SrCu2F6 in P-31m, on the lattice of SrNi2F6 by GGA-PBEsol => frequency of the lowest Γ-point optical mode (negative values denote imaginary frequencies) 83.25 cm^-1
rhombohedral MgY2HfO6 in R-3, with the lattice vectors of MgLa2HfO6 by MACE-MPA-0 (machine-learned potential) (remark: without LO-TO splitting) => highest optical phonon frequency at Γ 627 cm^-1
Be2CdZn2S5 in R3m by r²SCAN => ε(0) 8.6
rhombohedral Ag3VS3Se in R3m by r²SCAN => V/N 27.3 Å³/atom
tetragonal MgCdSi2P4 in I-4, -2.4% (001) biaxial strain by r²SCAN => V/N 20.7 Å³/atom
tetragonal TaTiSi in I4/mmm by optB88-vdW (remark: doubtful: it includes the strain energy of another functional's geometry) => ΔEf -0.51 eV atom⁻¹
CsZnAs in P63/mmc by PET-OMat-S (machine-learned potential) => isotropic shear modulus μ (Hill approximation) 16.31 GPa, modulus of elasticity (Hill average) 40.38 GPa, elastic tensor component C11 64.85 GPa, elastic tensor component C12 18.69 GPa, elastic tensor component C13 7.68 GPa, elastic tensor component C33 42.06 GPa
L12 Pt3Ag in Pm-3m by WC+SOC (remark: doubtful) => electronic DOS in a window of about ±0.2 eV centered on the Fermi energy 0.989 states/eV per atom
SnGeSi2O8 in P2/m by HSE06+BSE => refractive index at 589 nm including excitonic effects 1.900
rhombohedral BaPbO3 (barium plumbate) in R3m by r²SCAN => electronic DOS in a window of about ±0.2 eV centered on the Fermi energy 0.204 states/eV per atom
orthorhombic CCl2F2 (R-12) in Fdd2, under 6 GPa pressure by HSE06+D3(BJ) => V/N 15.0 Å³/atom
monoclinic Co4CdInGe4 in C2/m by HSE06 => calculated bandgap 0.00 eV
tetragonal DyIrSi3 in I4mm, under uniaxial strain of -1% in the [100] direction by GGA-PBEsol => net magnetic moment μ 0.92 μB/atom
orthorhombic TiW2MoSi8 in Cmmm by r²SCAN => resistivity ρ at 300 K 19.6 micro-ohm cm
tetragonal ScNi2Al in P4/mmm by PET-OMat-S (machine-learned potential) (remark: without LO-TO splitting) => highest optical phonon frequency at Γ 320 cm^-1
cubic Sr3InO in Pm-3m, -1% (001) biaxial strain by HSE06 => V/N 28.2 Å³/atom
AgC2N3 in Pnma, +2% biaxial strain in the (001) plane, other dimensions held by B1WC => calculated bandgap 4.93 eV
tetragonal Ca4PdZn in P4/mmm by GGA-PBEsol => incompressibility 30 GPa
tetragonal CsRbHgTe in I-4m2 by GGA-PBEsol => mean clamped-ion dielectric constant 6.572, directionally averaged long-wavelength refractive index 2.564, linear birefringence (e-ray index minus o-ray index) -0.001
rhombohedral In3Ga2As2P3 in R3m by GAM => ΔEf -0.13 eV atom⁻¹
rhombohedral InGeSb2 in R-3m by LDA => electronic DOS in a window of about ±0.2 eV centered on the Fermi energy 0.533 states/eV per atom, ⟨vF⟩ 9.755 10⁵ m/s
D019 MoRh3 by GGA-PBEsol => V/N 13.8 Å³/atom; vs expt.: volume 14.02 Å³/atom (diffraction)
tetragonal Ta3Cr in P4/mmm by r²SCAN => frequency of the lowest Γ-point optical mode (negative values denote imaginary frequencies) 89.71 cm^-1
hexagonal CuZnAs in P63mc by HSE06 => frequency of the lowest Γ-point optical mode (negative values denote imaginary frequencies) 38.24 cm^-1